Relaxed structures from a DFT study of Ni on Bi's site in Bi2Te3 (R-3m)

They can include metastable forms and reference structures, such as a clean host or a free molecule. Learned potentials proposed many of the starting structures, and made any amorphous part.

A periodic cell (Bi37NiTe57, charge -1, atomic moments summing to 1.7 μB), relaxed in r2SCAN+rVV10:
95
Lattice="-4.3949 10.1496 -10.4599 -15.3822 3.8061 0 -4.3949 12.687 10.4599" pbc="T T T"
Bi -17.593 12.686 -8.435
Bi -13.19 12.7 -8.431
Bi -8.798 12.696 -8.44
Te -4.396 7.6 -6.743
Te -15.379 11.416 -6.74
Te -10.983 11.419 -6.741
Te -6.595 11.419 -6.74
Te -17.574 15.229 -6.739
Te -13.158 15.242 -6.747
Te -8.781 15.244 -6.742
Te -10.985 6.36 -3.721
Te -6.58 6.362 -3.708
Te -17.581 10.158 -3.721
Te -13.175 10.166 -3.726
Te -8.773 10.172 -3.712
Te -4.384 10.169 -3.738
Te -10.92 13.944 -3.682
Te -15.368 13.975 -3.717
Te -6.596 13.97 -3.718
Te -17.573 17.775 -3.711
Te -13.183 17.761 -3.75
Te -8.783 17.784 -3.729
Bi -13.18 5.086 -2.027
Bi -8.774 5.091 -2.023
Bi -4.378 5.172 -1.954
Bi -15.363 8.888 -2.035
Bi -10.966 8.899 -2.022
Bi -6.56 8.907 -2.015
Bi -17.554 12.698 -2.034
Bi -13.146 12.699 -2.015
Bi -8.712 12.668 -1.96
Bi -19.768 16.509 -2.029
Bi -15.418 16.475 -1.971
Bi -10.976 16.503 -2.02
Bi -6.592 16.511 -2.023
Bi -17.574 20.322 -2.028
Bi -13.178 20.288 -2.035
Bi -8.796 20.32 -2.032
Te -15.387 3.823 0.011
Te -10.986 3.813 0.001
Te -6.591 3.819 -0.003
Te -2.193 3.829 0.004
Te -13.182 7.618 -0.003
Te -8.781 7.62 -0.009
Te -15.372 11.415 -0.02
Te -10.973 11.421 -0.002
Te -17.676 15.171 0.035
Te -13.175 15.224 0
Te -8.789 15.218 0.008
Te -19.781 19.038 -0.007
Te -15.39 19.045 0
Te -10.984 19.032 0.012
Te -21.982 22.843 0.003
Te -17.585 22.842 0.007
Te -13.194 22.836 0.01
Te -4.393 7.835 0.104
Te -6.418 11.316 0.099
Ni -4.442 10.114 1.838
Bi -10.982 6.348 2.03
Bi -15.395 6.368 2.036
Bi -6.566 6.399 2.023
Bi -13.184 10.15 2.033
Bi -8.733 10.143 2.029
Bi -17.618 10.223 2.015
Bi -15.466 13.938 2.02
Bi -11.008 13.936 2.036
Bi -6.569 13.878 2.029
Bi -17.644 17.696 2.023
Bi -13.219 17.743 2.021
Bi -8.792 17.729 2.033
Bi -19.797 21.549 2.034
Bi -15.417 21.548 2.037
Bi -11.006 21.558 2.022
Te -17.888 12.862 3.435
Te -19.783 16.116 3.427
Te -6.329 9.024 3.487
Te -15.395 8.923 3.717
Te -10.961 8.883 3.716
Te -13.214 12.678 3.725
Te -8.781 12.675 3.732
Te -6.579 16.447 3.731
Te -15.404 16.47 3.717
Te -11 16.483 3.723
Te -17.603 20.266 3.728
Te -13.192 20.282 3.724
Te -15.4 11.443 6.736
Te -10.981 11.44 6.74
Te -6.601 11.459 6.739
Te -17.59 15.239 6.736
Te -13.186 15.235 6.744
Te -19.784 19.022 6.729
Te -8.795 15.318 6.792
Bi -15.385 13.973 8.436
Bi -10.975 13.981 8.454
Bi -6.594 13.991 8.454

A periodic cell (Bi37NiTe57, charge -3), relaxed in r2SCAN+rVV10:
95
Lattice="-4.3949 10.1496 -10.4599 -15.3822 3.8061 0 -4.3949 12.687 10.4599" pbc="T T T"
Bi -17.593 12.684 -8.435
Bi -13.195 12.704 -8.441
Bi -8.816 12.727 -8.449
Te -6.605 11.441 -6.752
Te -17.596 15.243 -6.755
Te -13.197 15.234 -6.765
Te -8.796 15.275 -6.75
Te -4.39 7.591 -6.74
Te -15.381 11.417 -6.742
Te -10.986 11.445 -6.74
Te -17.593 10.109 -3.765
Te -4.418 10.17 -3.761
Te -10.997 6.373 -3.721
Te -6.6 6.356 -3.73
Te -13.199 10.191 -3.735
Te -8.815 10.181 -3.739
Te -15.393 13.986 -3.717
Te -10.999 13.987 -3.727
Te -6.628 14.004 -3.749
Te -17.579 17.777 -3.704
Te -13.19 17.777 -3.741
Te -8.776 17.779 -3.711
Bi -17.583 12.671 -2.055
Bi -13.192 5.095 -2.027
Bi -8.776 5.097 -2.023
Bi -4.391 5.187 -1.959
Bi -15.389 8.908 -2.037
Bi -10.99 8.926 -2.028
Bi -6.583 8.919 -2.037
Bi -13.149 12.724 -2.026
Bi -8.717 12.673 -1.972
Bi -19.805 16.507 -2.029
Bi -15.374 16.501 -1.987
Bi -10.997 16.479 -2.011
Bi -6.584 16.489 -2.002
Bi -17.561 20.3 -2.009
Bi -13.196 20.27 -1.996
Bi -8.79 20.305 -2.025
Te -6.588 11.399 -0.052
Te -17.666 15.168 -0.137
Te -15.384 3.824 0.011
Te -10.994 3.809 -0.004
Te -6.606 3.819 -0.012
Te -2.207 3.839 -0.008
Te -13.201 7.627 -0.021
Te -8.802 7.629 -0.024
Te -4.425 7.67 -0.045
Te -15.41 11.449 -0.027
Te -10.988 11.431 -0.018
Te -13.173 15.235 0.012
Te -8.782 15.22 0.001
Te -19.761 19.004 0.014
Te -15.375 19.037 0.03
Te -10.961 19.035 0.025
Te -21.966 22.838 0.014
Te -17.579 22.829 0.017
Te -13.18 22.847 0.021
Bi -15.41 6.388 2.014
Bi -10.998 6.359 2.012
Bi -13.205 10.192 2.018
Bi -17.643 10.294 2.005
Bi -6.519 13.828 2.04
Bi -11.003 13.911 2.039
Bi -13.191 17.739 2.026
Bi -8.772 17.708 2.031
Bi -11.004 21.563 2.022
Bi -6.594 6.484 2.083
Bi -8.697 10.109 2.096
Bi -15.598 13.977 2.103
Bi -17.674 17.528 2.126
Bi -19.755 21.521 2.059
Bi -15.435 21.544 2.061
Ni -18.306 14.833 2.221
Te -15.423 8.942 3.686
Te -11.013 8.889 3.69
Te -6.56 8.909 3.732
Te -13.168 12.678 3.728
Te -8.762 12.663 3.738
Te -17.815 12.822 3.652
Te -19.79 16.205 3.684
Te -6.566 16.409 3.717
Te -10.969 16.461 3.73
Te -13.184 20.287 3.727
Te -15.333 16.494 3.784
Te -17.573 20.313 3.766
Te -17.571 15.232 6.742
Te -8.803 15.239 6.748
Te -19.781 19.029 6.73
Te -15.382 11.427 6.751
Te -10.976 11.414 6.765
Te -6.592 11.439 6.762
Te -13.176 15.226 6.752
Bi -15.375 13.954 8.444
Bi -6.613 13.995 8.442
Bi -10.949 13.988 8.456

A periodic cell (Bi37NiTe57, charge -2, atomic moments summing to 0.9 μB), relaxed in r2SCAN+rVV10:
95
Lattice="-4.3949 10.1496 -10.4599 -15.3822 3.8061 0 -4.3949 12.687 10.4599" pbc="T T T"
Te -4.395 10.152 -10.435
Bi -17.6 12.676 -8.425
Bi -13.196 12.694 -8.413
Bi -8.808 12.692 -8.429
Te -4.392 7.588 -6.724
Te -15.384 11.406 -6.721
Te -10.989 11.422 -6.719
Te -6.598 11.417 -6.731
Te -17.581 15.227 -6.735
Te -13.175 15.241 -6.741
Te -8.786 15.253 -6.718
Te -10.986 6.35 -3.71
Te -6.576 6.356 -3.698
Te -17.591 10.161 -3.703
Te -13.184 10.167 -3.724
Te -8.777 10.166 -3.713
Te -4.384 10.163 -3.713
Te -15.395 13.982 -3.698
Te -10.974 13.969 -3.718
Te -6.581 13.968 -3.705
Te -17.577 17.77 -3.681
Te -13.205 17.759 -3.721
Te -8.778 17.775 -3.707
Bi -13.18 5.08 -2.015
Bi -8.764 5.088 -2.015
Bi -15.366 8.889 -2.027
Bi -10.961 8.902 -2.024
Bi -6.563 8.903 -2
Bi -17.549 12.692 -2.01
Bi -13.131 12.713 -2.029
Bi -19.763 16.491 -1.994
Bi -11 16.475 -2.036
Bi -6.587 16.491 -2.005
Bi -13.184 20.249 -2.02
Bi -17.559 20.3 -1.987
Bi -8.794 20.303 -2.009
Bi -4.38 5.207 -1.893
Bi -8.684 12.651 -1.932
Bi -15.457 16.446 -1.901
Te -10.988 3.803 0.009
Te -6.599 3.822 0.021
Te -2.197 3.828 0.022
Te -13.189 7.611 -0.004
Te -8.789 7.614 -0.005
Te -4.399 7.699 0.036
Te -15.381 11.411 -0.007
Te -10.989 11.418 -0.01
Te -6.567 11.389 -0.007
Te -17.626 15.186 0.028
Te -13.159 15.22 0.012
Te -8.777 15.216 0.02
Te -19.777 19.019 0.027
Te -15.379 19.032 0.048
Te -10.973 19.022 0.034
Te -21.97 22.835 0.021
Te -17.577 22.834 0.039
Te -13.186 22.844 0.042
Bi -10.987 6.337 2.028
Bi -15.404 6.355 2.037
Bi -13.188 10.139 2.021
Bi -15.449 13.909 2.047
Bi -10.995 13.928 2.031
Bi -13.212 17.729 2.037
Bi -8.784 17.71 2.044
Bi -11.006 21.541 2.034
Bi -6.567 6.435 2.073
Bi -8.741 10.127 2.054
Bi -17.612 10.235 2.054
Bi -6.557 13.836 2.058
Bi -17.659 17.638 2.073
Bi -19.787 21.534 2.05
Bi -15.421 21.538 2.06
Ni -4.395 9.991 2.882
Te -19.79 16.211 3.649
Te -15.388 8.901 3.717
Te -10.978 8.877 3.709
Te -6.517 8.963 3.724
Te -13.188 12.666 3.717
Te -8.784 12.651 3.747
Te -17.656 12.759 3.695
Te -15.389 16.446 3.741
Te -6.578 16.42 3.736
Te -10.981 16.458 3.738
Te -17.597 20.242 3.746
Te -13.186 20.269 3.74
Te -19.785 19.028 6.742
Te -15.364 11.414 6.772
Te -10.981 11.42 6.772
Te -6.6 11.441 6.776
Te -17.573 15.226 6.762
Te -13.17 15.225 6.759
Te -8.786 15.27 6.779
Bi -15.36 13.953 8.456
Bi -10.934 13.987 8.456
Bi -6.608 13.996 8.458

A periodic cell (Bi37NiTe57, atomic moments summing to 0.9 μB), relaxed in r2SCAN+rVV10 with forces of up to 0.10 eV/Å left:
95
Lattice="-4.3949 10.1496 -10.4599 -15.3822 3.8061 0 -4.3949 12.687 10.4599" pbc="T T T"
Bi -17.592 12.677 -8.439
Bi -13.194 12.685 -8.441
Bi -8.804 12.679 -8.446
Te -4.399 7.591 -6.755
Te -15.378 11.405 -6.748
Te -10.985 11.405 -6.747
Te -6.593 11.414 -6.747
Te -17.583 15.222 -6.748
Te -13.173 15.227 -6.748
Te -8.778 15.227 -6.75
Te -13.158 17.782 -3.799
Te -10.98 6.355 -3.733
Te -6.583 6.36 -3.719
Te -17.581 10.147 -3.742
Te -13.169 10.154 -3.738
Te -8.779 10.165 -3.726
Te -4.396 10.164 -3.745
Te -15.371 13.961 -3.738
Te -10.96 13.965 -3.725
Te -6.597 13.976 -3.742
Te -17.591 17.768 -3.736
Te -8.777 17.79 -3.745
Bi -15.361 8.879 -2.051
Bi -17.56 12.689 -2.059
Bi -8.803 12.722 -2.073
Bi -13.177 20.295 -2.061
Bi -13.168 5.081 -2.04
Bi -8.777 5.083 -2.027
Bi -4.381 5.091 -2.029
Bi -10.967 8.889 -2.025
Bi -6.569 8.903 -2.025
Bi -13.174 12.678 -2.016
Bi -19.776 16.506 -2.039
Bi -15.418 16.479 -2.014
Bi -10.985 16.545 -2.038
Bi -6.594 16.514 -2.033
Bi -17.583 20.315 -2.047
Bi -8.781 20.322 -2.042
Te -15.386 3.823 0
Te -10.985 3.81 -0.003
Te -6.588 3.817 -0.01
Te -2.2 3.827 -0.008
Te -13.183 7.613 -0.015
Te -8.782 7.612 -0.01
Te -15.379 11.408 -0.042
Te -10.969 11.421 -0.015
Te -17.623 15.203 -0.041
Te -13.182 15.225 -0.019
Te -8.795 15.205 -0.007
Te -19.789 19.034 -0.023
Te -15.395 19.038 -0.02
Te -10.987 19.031 -0.006
Te -21.985 22.837 -0.007
Te -17.588 22.835 -0.008
Te -13.197 22.83 -0.004
Te -4.401 7.923 0.165
Te -6.302 11.236 0.205
Ni -4.481 10.095 1.751
Bi -10.996 6.344 2.021
Bi -15.397 6.365 2.028
Bi -6.589 6.373 2.032
Bi -8.764 10.126 2.038
Bi -17.64 10.188 1.979
Bi -13.196 10.15 2.015
Bi -11.023 13.937 2.028
Bi -6.604 13.877 1.993
Bi -15.456 13.963 1.968
Bi -17.622 17.702 1.971
Bi -13.212 17.747 2.015
Bi -8.796 17.727 2.02
Bi -19.803 21.539 2.028
Bi -15.415 21.541 2.027
Bi -11.005 21.562 2.017
Te -18.005 12.924 3.314
Te -19.79 16.004 3.329
Te -6.371 8.993 3.515
Te -15.408 8.932 3.698
Te -10.986 8.878 3.717
Te -13.242 12.681 3.705
Te -8.794 12.674 3.723
Te -6.582 16.439 3.718
Te -15.412 16.47 3.693
Te -11.005 16.485 3.717
Te -17.607 20.246 3.71
Te -13.192 20.282 3.714
Te -15.408 11.445 6.725
Te -10.989 11.442 6.724
Te -6.591 11.461 6.718
Te -17.586 15.234 6.72
Te -13.189 15.232 6.734
Te -19.782 19.006 6.713
Te -8.798 15.286 6.763
Bi -15.384 13.974 8.427
Bi -6.576 13.966 8.447
Bi -10.997 13.965 8.456

A periodic cell (Bi37NiTe57, charge -1, atomic moments summing to 1.7 μB), relaxed in r2SCAN+rVV10:
95
Lattice="-4.3949 10.1496 -10.4599 -15.3822 3.8061 0 -4.3949 12.687 10.4599" pbc="T T T"
Bi -17.585 12.692 -8.416
Bi -13.183 12.712 -8.408
Bi -8.792 12.701 -8.422
Te -4.398 7.61 -6.704
Te -15.383 11.425 -6.699
Te -10.987 11.424 -6.705
Te -6.596 11.432 -6.702
Te -17.578 15.24 -6.701
Te -13.16 15.262 -6.696
Te -8.783 15.254 -6.704
Te -10.982 6.346 -3.76
Te -17.578 10.156 -3.754
Te -13.174 10.153 -3.766
Te -4.384 10.157 -3.768
Te -15.365 13.966 -3.752
Te -17.571 17.766 -3.752
Te -8.795 17.777 -3.764
Te -6.577 6.353 -3.743
Te -8.775 10.161 -3.746
Te -10.927 13.938 -3.722
Te -6.59 13.96 -3.749
Te -13.184 17.753 -3.741
Bi -15.371 8.878 -2.052
Bi -13.185 5.077 -2.044
Bi -8.781 5.085 -2.036
Bi -4.385 5.151 -1.981
Bi -10.975 8.889 -2.038
Bi -6.571 8.9 -2.027
Bi -17.561 12.699 -2.041
Bi -13.155 12.688 -2.029
Bi -8.726 12.664 -1.981
Bi -19.768 16.5 -2.038
Bi -15.421 16.47 -1.995
Bi -10.982 16.492 -2.03
Bi -6.606 16.509 -2.043
Bi -17.584 20.318 -2.05
Bi -13.188 20.288 -2.046
Bi -8.801 20.311 -2.048
Te -15.385 3.819 0.012
Te -10.985 3.814 0.006
Te -6.591 3.822 -0.001
Te -2.194 3.819 0
Te -13.182 7.618 -0.001
Te -8.785 7.619 -0.008
Te -15.369 11.412 -0.018
Te -10.975 11.42 -0.001
Te -17.678 15.169 0.036
Te -13.182 15.227 -0.004
Te -8.791 15.219 0.009
Te -19.782 19.042 -0.01
Te -15.392 19.037 -0.009
Te -10.986 19.032 0.012
Te -21.98 22.843 0.005
Te -17.585 22.847 0.007
Te -13.194 22.84 0.014
Te -4.388 7.831 0.104
Te -6.419 11.326 0.098
Ni -4.431 10.128 1.854
Bi -6.556 6.414 2.043
Bi -8.72 10.148 2.048
Bi -17.61 10.221 2.032
Bi -6.564 13.892 2.037
Bi -15.46 13.952 2.027
Bi -17.632 17.698 2.024
Bi -8.785 17.738 2.048
Bi -13.208 17.753 2.036
Bi -19.788 21.556 2.049
Bi -15.411 21.551 2.047
Bi -10.998 21.566 2.041
Bi -15.389 6.373 2.051
Bi -10.974 6.359 2.053
Bi -13.176 10.154 2.058
Bi -11.003 13.943 2.051
Te -6.319 9.044 3.496
Te -17.88 12.866 3.461
Te -19.781 16.14 3.456
Te -15.407 16.483 3.749
Te -15.396 8.923 3.762
Te -10.956 8.892 3.765
Te -13.222 12.693 3.759
Te -8.782 12.685 3.763
Te -10.999 16.491 3.76
Te -6.582 16.462 3.763
Te -17.607 20.266 3.758
Te -13.196 20.296 3.76
Te -15.408 11.439 6.689
Te -10.98 11.435 6.703
Te -6.596 11.43 6.702
Te -17.587 15.227 6.695
Te -13.183 15.227 6.706
Te -8.789 15.289 6.748
Te -19.78 19.006 6.692
Bi -15.392 13.968 8.417
Bi -10.984 13.979 8.441
Bi -6.598 13.971 8.435

A periodic cell (Bi37NiTe57, charge +1), relaxed in r2SCAN+rVV10:
95
Lattice="-4.3949 10.1496 -10.4599 -15.3822 3.8061 0 -4.3949 12.687 10.4599" pbc="T T T"
Bi -17.58 12.698 -8.424
Bi -13.189 12.712 -8.425
Bi -8.793 12.7 -8.424
Te -4.393 7.616 -6.713
Te -15.378 11.425 -6.715
Te -10.989 11.426 -6.715
Te -6.592 11.438 -6.711
Te -17.576 15.246 -6.713
Te -13.157 15.274 -6.711
Te -8.785 15.253 -6.73
Te -10.982 6.348 -3.78
Te -6.586 6.353 -3.777
Te -17.572 10.15 -3.794
Te -13.173 10.154 -3.788
Te -8.787 10.163 -3.786
Te -4.389 10.162 -3.807
Te -15.351 13.967 -3.793
Te -10.952 13.963 -3.764
Te -6.589 13.979 -3.786
Te -17.567 17.782 -3.796
Te -13.165 17.781 -3.767
Te -8.806 17.788 -3.776
Bi -13.174 5.081 -2.06
Bi -8.79 5.09 -2.053
Bi -4.386 5.082 -2.077
Bi -15.363 8.876 -2.08
Bi -10.984 8.887 -2.059
Bi -6.588 8.896 -2.081
Bi -17.567 12.695 -2.1
Bi -8.8 12.713 -2.101
Bi -19.774 16.513 -2.088
Bi -15.357 16.523 -2.11
Bi -6.599 16.525 -2.052
Bi -17.591 20.332 -2.071
Bi -8.78 20.322 -2.054
Bi -13.182 12.678 -2.039
Bi -10.96 16.525 -2.017
Bi -13.174 20.346 -2.041
Te -15.37 11.413 -0.052
Te -15.385 3.83 -0.002
Te -10.98 3.821 -0.007
Te -6.578 3.843 -0.012
Te -2.197 3.829 -0.021
Te -13.182 7.624 -0.021
Te -8.782 7.632 -0.025
Te -10.961 11.429 -0.017
Te -13.204 15.232 -0.024
Te -8.794 15.212 -0.005
Te -19.783 19.047 -0.043
Te -15.403 19.029 -0.034
Te -10.99 19.035 -0.004
Te -21.981 22.846 -0.01
Te -13.196 22.845 -0.002
Te -17.584 22.853 -0.017
Te -4.385 7.909 0.121
Te -17.818 15.091 0.117
Te -6.314 11.272 0.151
Ni -4.392 10.164 1.647
Bi -15.387 6.375 2.038
Bi -10.981 6.365 2.035
Bi -6.562 6.379 1.982
Bi -17.616 10.178 1.985
Bi -13.184 10.162 2.033
Bi -8.757 10.175 1.996
Bi -6.595 13.919 1.989
Bi -15.424 13.982 1.983
Bi -11.017 13.959 2.045
Bi -17.588 17.732 1.975
Bi -13.19 17.772 2.035
Bi -8.784 17.754 2.038
Bi -19.789 21.559 2.034
Bi -15.405 21.562 2.039
Bi -10.989 21.582 2.041
Te -6.173 9.137 3.331
Te -18 12.935 3.319
Te -19.779 16.013 3.321
Te -15.4 8.938 3.742
Te -13.239 12.699 3.745
Te -8.79 12.7 3.736
Te -15.405 16.493 3.722
Te -6.576 16.462 3.745
Te -17.61 20.262 3.743
Te -10.956 8.904 3.751
Te -11 16.503 3.753
Te -13.195 20.307 3.75
Te -10.978 11.449 6.68
Te -6.591 11.433 6.682
Te -15.42 11.455 6.667
Te -17.589 15.23 6.677
Te -13.188 15.239 6.688
Te -8.789 15.266 6.71
Te -19.775 18.99 6.666
Bi -15.388 13.981 8.406
Bi -11.005 13.969 8.422
Bi -6.575 13.961 8.421

A periodic cell (Bi37NiTe57, charge -3), relaxed in r2SCAN+rVV10:
95
Lattice="-4.3949 10.1496 -10.4599 -15.3822 3.8061 0 -4.3949 12.687 10.4599" pbc="T T T"
Bi -17.59 12.69 -8.426
Bi -13.192 12.715 -8.421
Bi -8.807 12.734 -8.433
Te -4.395 7.605 -6.707
Te -15.39 11.426 -6.706
Te -10.99 11.453 -6.709
Te -6.609 11.452 -6.715
Te -17.601 15.249 -6.718
Te -13.207 15.251 -6.716
Te -8.805 15.288 -6.708
Te -6.593 6.347 -3.763
Te -10.99 6.36 -3.76
Te -17.594 10.113 -3.795
Te -13.193 10.183 -3.766
Te -8.8 10.169 -3.768
Te -4.411 10.162 -3.788
Te -15.393 13.976 -3.754
Te -10.995 13.976 -3.759
Te -6.63 13.987 -3.781
Te -17.581 17.767 -3.745
Te -13.193 17.767 -3.737
Te -8.791 17.771 -3.748
Bi -15.399 8.906 -2.052
Bi -17.589 12.672 -2.055
Bi -13.198 5.092 -2.045
Bi -8.782 5.09 -2.041
Bi -4.398 5.183 -1.964
Bi -10.993 8.916 -2.043
Bi -6.585 8.907 -2.045
Bi -13.155 12.715 -2.04
Bi -8.718 12.66 -1.97
Bi -19.809 16.502 -2.035
Bi -15.376 16.496 -2.009
Bi -11 16.459 -2.019
Bi -6.596 16.483 -2.028
Bi -17.571 20.296 -2.033
Bi -13.21 20.272 -2.007
Bi -8.799 20.295 -2.044
Te -17.678 15.167 -0.136
Te -15.383 3.824 0.011
Te -10.992 3.809 -0.004
Te -6.607 3.812 -0.016
Te -2.205 3.833 -0.009
Te -13.201 7.629 -0.019
Te -8.807 7.622 -0.028
Te -4.423 7.654 -0.047
Te -15.41 11.446 -0.021
Te -10.999 11.433 -0.018
Te -6.59 11.4 -0.049
Te -13.181 15.238 0.007
Te -8.778 15.223 0
Te -19.767 19.009 0.01
Te -15.378 19.032 0.019
Te -10.964 19.036 0.026
Te -21.964 22.838 0.009
Te -17.578 22.831 0.02
Te -13.179 22.854 0.019
Bi -15.405 6.393 2.031
Bi -10.995 6.366 2.031
Bi -17.635 10.299 2.03
Bi -13.186 17.75 2.039
Bi -8.764 17.72 2.043
Bi -10.997 21.57 2.034
Bi -6.593 6.483 2.097
Bi -8.696 10.108 2.105
Bi -13.194 10.199 2.051
Bi -6.51 13.838 2.051
Bi -10.996 13.919 2.057
Bi -15.595 13.994 2.114
Bi -17.66 17.534 2.126
Bi -19.745 21.53 2.073
Bi -15.425 21.546 2.072
Ni -18.298 14.837 2.233
Te -15.424 8.948 3.731
Te -11.008 8.892 3.742
Te -6.557 8.923 3.729
Te -17.8 12.836 3.69
Te -19.778 16.23 3.707
Te -6.572 16.424 3.749
Te -13.162 12.688 3.775
Te -8.763 12.663 3.765
Te -15.333 16.509 3.823
Te -10.973 16.476 3.759
Te -17.573 20.321 3.8
Te -13.185 20.301 3.765
Te -15.379 11.422 6.704
Te -10.975 11.406 6.723
Te -6.596 11.408 6.72
Te -17.569 15.223 6.705
Te -13.17 15.218 6.71
Te -8.796 15.223 6.713
Te -19.775 19.022 6.691
Bi -15.379 13.948 8.423
Bi -10.956 13.985 8.437
Bi -6.618 13.978 8.417

A periodic cell (Bi37NiTe57, charge -2, atomic moments summing to 0.9 μB), relaxed in r2SCAN+rVV10:
95
Lattice="-4.3949 10.1496 -10.4599 -15.3822 3.8061 0 -4.3949 12.687 10.4599" pbc="T T T"
Te -4.392 10.149 -10.435
Bi -17.59 12.681 -8.408
Bi -13.187 12.705 -8.388
Bi -8.796 12.7 -8.41
Te -4.396 7.597 -6.691
Te -15.386 11.416 -6.682
Te -10.989 11.426 -6.683
Te -6.597 11.429 -6.693
Te -17.583 15.233 -6.695
Te -13.179 15.26 -6.689
Te -8.79 15.267 -6.68
Te -13.181 10.15 -3.762
Te -4.388 10.153 -3.751
Te -10.972 13.958 -3.754
Te -10.983 6.336 -3.748
Te -6.576 6.342 -3.73
Te -17.591 10.153 -3.731
Te -8.777 10.156 -3.743
Te -15.391 13.969 -3.738
Te -6.578 13.953 -3.735
Te -17.574 17.761 -3.723
Te -13.2 17.755 -3.72
Te -8.778 17.765 -3.75
Bi -13.188 5.071 -2.031
Bi -8.775 5.08 -2.026
Bi -15.376 8.882 -2.04
Bi -10.972 8.892 -2.036
Bi -6.572 8.894 -2.015
Bi -17.563 12.695 -2.021
Bi -13.139 12.7 -2.046
Bi -19.764 16.481 -2.004
Bi -11.005 16.464 -2.049
Bi -6.598 16.486 -2.027
Bi -13.194 20.25 -2.029
Bi -17.574 20.296 -2.011
Bi -8.802 20.29 -2.029
Bi -4.39 5.194 -1.906
Bi -8.692 12.644 -1.939
Bi -15.459 16.44 -1.931
Te -10.988 3.803 0.013
Te -6.6 3.82 0.024
Te -2.196 3.82 0.021
Te -13.187 7.613 0
Te -8.792 7.612 -0.005
Te -4.4 7.695 0.036
Te -15.38 11.415 -0.004
Te -10.995 11.42 -0.011
Te -6.563 11.389 -0.003
Te -17.617 15.191 0.013
Te -13.166 15.222 0.004
Te -8.777 15.217 0.02
Te -19.777 19.02 0.026
Te -15.385 19.022 0.04
Te -10.975 19.023 0.034
Te -21.967 22.832 0.022
Te -17.576 22.836 0.04
Te -13.189 22.845 0.045
Bi -13.18 10.146 2.046
Bi -10.987 13.936 2.047
Bi -10.995 21.55 2.048
Bi -10.978 6.347 2.051
Bi -15.391 6.359 2.054
Bi -6.56 6.441 2.087
Bi -8.733 10.131 2.071
Bi -17.602 10.241 2.071
Bi -6.549 13.845 2.073
Bi -15.441 13.926 2.058
Bi -17.646 17.64 2.076
Bi -13.202 17.738 2.051
Bi -8.775 17.718 2.058
Bi -19.775 21.542 2.065
Bi -15.41 21.54 2.07
Ni -4.387 10.014 2.889
Te -6.505 8.979 3.72
Te -17.657 12.774 3.723
Te -19.784 16.234 3.687
Te -15.392 8.907 3.76
Te -10.977 8.886 3.759
Te -13.195 12.682 3.757
Te -8.789 12.661 3.779
Te -6.579 16.436 3.771
Te -15.391 16.461 3.777
Te -10.984 16.472 3.772
Te -17.598 20.246 3.775
Te -13.187 20.284 3.777
Te -15.372 11.413 6.724
Te -10.98 11.414 6.735
Te -6.594 11.413 6.731
Te -17.572 15.213 6.72
Te -13.169 15.215 6.723
Te -8.789 15.254 6.747
Te -19.784 19.013 6.712
Bi -15.372 13.947 8.437
Bi -10.95 13.982 8.447
Bi -6.619 13.976 8.437

A periodic cell (Bi37NiTe57, atomic moments summing to 0.9 μB), relaxed in r2SCAN+rVV10:
95
Lattice="-4.3949 10.1496 -10.4599 -15.3822 3.8061 0 -4.3949 12.687 10.4599" pbc="T T T"
Bi -17.583 12.683 -8.419
Bi -13.187 12.695 -8.422
Bi -8.799 12.686 -8.432
Te -4.4 7.604 -6.714
Te -15.381 11.413 -6.709
Te -10.991 11.41 -6.714
Te -6.599 11.427 -6.71
Te -17.584 15.232 -6.706
Te -13.175 15.243 -6.698
Te -8.784 15.242 -6.716
Te -10.979 6.341 -3.769
Te -6.585 6.353 -3.752
Te -17.579 10.143 -3.778
Te -13.174 10.143 -3.778
Te -8.782 10.155 -3.76
Te -4.397 10.151 -3.783
Te -15.365 13.949 -3.774
Te -10.951 13.947 -3.758
Te -6.593 13.964 -3.772
Te -17.585 17.762 -3.779
Te -13.153 17.775 -3.791
Te -8.786 17.783 -3.778
Bi -13.174 5.074 -2.054
Bi -4.389 5.078 -2.053
Bi -15.371 8.867 -2.072
Bi -17.568 12.693 -2.072
Bi -8.804 12.709 -2.077
Bi -19.772 16.498 -2.059
Bi -10.989 16.532 -2.051
Bi -6.607 16.511 -2.052
Bi -17.593 20.311 -2.072
Bi -13.185 20.294 -2.077
Bi -8.787 20.313 -2.055
Bi -8.788 5.078 -2.038
Bi -10.98 8.881 -2.041
Bi -6.58 8.895 -2.039
Bi -13.18 12.669 -2.028
Bi -15.419 16.473 -2.036
Te -17.613 15.205 -0.053
Te -15.385 3.82 0.003
Te -10.985 3.81 0.002
Te -6.588 3.821 -0.009
Te -2.201 3.826 -0.007
Te -13.185 7.613 -0.011
Te -8.788 7.616 -0.008
Te -15.376 11.405 -0.043
Te -10.971 11.418 -0.012
Te -13.188 15.226 -0.023
Te -8.795 15.205 -0.002
Te -19.787 19.037 -0.029
Te -15.397 19.032 -0.031
Te -10.989 19.028 -0.007
Te -21.983 22.838 -0.006
Te -17.588 22.837 -0.011
Te -13.198 22.832 0.004
Te -4.393 7.931 0.175
Te -6.304 11.248 0.202
Ni -4.485 10.1 1.765
Bi -15.391 6.37 2.046
Bi -10.989 6.352 2.044
Bi -17.631 10.192 2.002
Bi -13.189 10.156 2.041
Bi -11.016 13.943 2.04
Bi -6.594 13.89 1.999
Bi -15.455 13.974 1.973
Bi -17.611 17.698 1.968
Bi -8.788 17.737 2.035
Bi -13.2 17.756 2.028
Bi -19.794 21.542 2.042
Bi -15.41 21.542 2.037
Bi -10.996 21.57 2.037
Bi -6.584 6.391 2.051
Bi -8.752 10.133 2.059
Te -18.004 12.931 3.344
Te -19.784 16.011 3.347
Te -6.369 9.014 3.526
Te -13.251 12.698 3.736
Te -15.41 16.482 3.719
Te -11.002 16.491 3.749
Te -17.612 20.24 3.739
Te -13.197 20.295 3.75
Te -15.404 8.93 3.751
Te -10.981 8.886 3.765
Te -8.792 12.689 3.752
Te -6.581 16.452 3.751
Te -15.421 11.444 6.672
Te -10.989 11.435 6.683
Te -6.587 11.44 6.686
Te -17.585 15.226 6.684
Te -13.187 15.226 6.7
Te -8.792 15.267 6.731
Te -19.779 18.985 6.679
Bi -6.58 13.949 8.435
Bi -15.393 13.968 8.41
Bi -11.006 13.962 8.446
